Calculated properties

Calculations on TiVC2 (R-3m) with WC yield a formation enthalpy of -0.79 eV/atom.
With DFT-PBE, we obtain for WMo7N8 (P3m1, No. 156) an average DOS within approximately ±0.4 eV of the Fermi level of 0.404 states/eV per atom.
With DFT-PBEsol, we obtain for La2NiTi3O10 (I-4m2, No. 119) a formation enthalpy of -3.00 eV/atom.
Calculations on GaGe2SbTe5 (P3m1, No. 156) (under biaxial strain of -1.5% in the (0001) plane) with rVV10 yield a computed band-gap energy of 0.00 eV.
With GFN1-xTB (tight binding), we obtain for Ga3PAs2 (Cm, No. 8) (Cm ordering) a volume per atom of 23.5 Å3/atom.
With DFT-PBE, we obtain for Pd5Mg3 (Pbam, No. 55) (same cell size and shape as Pd5In3) a mean nearest-neighbor separation of 2.781 Å and an avg. NN distance at the Mg site (12 neighbors) of 2.926 Å.
Calculations on LaRu3Si2 (P6/mmm, No. 191) with DFT-PBE yield a unit-cell parameter a of 5.689 Å, a unit cell dimension c of 3.610 Å, a ρ_calc of 8.177 g/cm^3 and a mean nearest-neighbor separation of 2.581 Å. Experimentally, it has a = 5.676, c = 3.558 Å (powder XRD at room temperature).
With DFT (LDA), we obtain for tetragonal perovskite BTO an average ε_∞ of 6.282, a long-wavelength refractive index n_∞ averaged over polarisation directions of 2.506 and a birefringence (n_e − n_o) of -0.133. As measured, BaTiO3 (P4mm) has an electronic permittivity of 5.4, a refractive index of 2.365 (at 546 nm) and a size of the birefringence of 0.073 (tetragonal, single crystal, 293 K, average of four crystals, optically negative).